Simulation summary

## PtRh3Y4 [P4/mmm]
OFR2 results
remark: doubtful: it includes the strain energy of another functional's geometry
energy of formation: -0.91 eV/atom

## LiS [P6_3/mmc], +3% biaxial strain in the (0001) plane
DFT-HSE06 results
volume: 17.2 Å³/atom

## CH3Cl [Cmc2_1], at 6 GPa
optB88-vdW results
volume: 8.9 Å³/atom

## BaSnO3 [R-3], at 15 GPa
DFT-HSE06 results
theoretical smallest direct gap: 5.312 eV
experimental value: BaSnO3 (cubic perovskite, Pm-3m) at ambient pressure: smallest direct gap = 3.57 eV (single crystal, 300 K, STEM-EELS)

## Cd5MgS6 [C222]
PBEsol+D3 results
mean electron mass: 0.15 m_e

## ordered Mg0.25Cd0.25Hg0.5S [Pmm2]
r2SCAN+D3(BJ) results
volume: 24.6 Å³/atom

## ZrIn2Cl6 [P-31m]
DFT-r2SCAN results
remark: doubtful: it includes the strain energy of another functional's geometry
energy of formation: -1.59 eV/atom

## In2IrBa [Cmcm]
DFT-HSE06 results
theoretical band gap: 0.00 eV

## Ag2HgSiSe2Te2 [Pm]
M06-SX results
theoretical smallest direct gap: 0.713 eV

## SrNaSbCl6 [P312]
DFT-r2SCAN results
lowest optical phonon at the zone centre (negative if imaginary): 19.42 cm⁻¹

## SiSe [P6_3mc]
RPA@r2SCAN results
energy of formation: 0.33 eV/atom

## Ca2AsN3 [Cmc21]
MACE-MPA-0 (machine-learned potential) results
bulk modulus: 106 GPa

## MoCr2Ge [Ama2], -3% biaxial strain in the (010) plane, other dimensions held
DFT (LDA) results
density of states within about 0.2 eV of the Fermi level: 0.654 states/eV per atom

## IrLi4O4 [I4/m]
DFT-PBEsol results
remark: not the ground state
bulk modulus: 56 GPa

## MgGe2Sn2O5 [Cm], on the lattice of MgCd2Sn2O5
HISS results
remark: doubtful: a control may not isolate what it is meant to, or may not be quite as described
theoretical smallest direct gap: 2.532 eV
hole mass (harmonic mean over directions): 1.231 m_e

## PtZrSi [Pnma], +1.2% uniaxial strain along [100]
DFT-r2SCAN results
longest distance from Pt to its first shell of neighbours: 2.596 Å
mean transverse strain: -0.334 %